DFT results

formula, space group, case, theory, V/N [Å^3/atom], expt.
BePbSb2, I-42d, -, PET-OMAD-S (machine-learned potential), 28.6, -
VNb₃C₂P₂, P3m1, -, PET-MAD-S 1.6 (machine-learned potential), 13.0, -
MnP-type WP, Pnma, +1% [100] uniaxial strain, MACE-MPA-0 (machine-learned potential), 14.7, unstrained WP (Pnma): volume = 14.39 Å³/atom (diffraction)
AgB, R3̄m, -, r2SCAN, 12.3, -
tetragonal PtS, -, -0.5% [100] uniaxial strain, PBEsol0+SOC, 18.1, unstrained PtS (P42/mmc): volume = 18.36 Å³/atom (diffraction)
Sc₃Pd₂Cu, P4/mmm, -, PBEsol, 17.1, -
wurtzite MgTe, -, -, r2SCAN, 33.7, volume = 33.00 Å³/atom (diffraction)
HfMnCoGe, F-43m, -, HSE06, 13.2, -
TiAl₂Si₂, P3̄m1, -, LAK, 17.0, -
InGa₂Al₂Sb₅, R3m, -, r2SCAN, 30.3, -
Ag₃Al₂GaO₆, C2/m, -, PBEsol, 11.3, -
V₂Co₃Al, P4/mmm, -, PBEsol, 11.6, -
TiNiCuAl, P6₃mc, -, rVV10, 13.9, -
Au₂ZnSiTe₄, I4̄2m, -, vdW-DF3-opt2, 29.8, -
Au₂In₂Sb, P3̄m1, -, HSE06, 24.2, -
AcLuSe₃, Cmcm, -, PBEsol, 26.9, -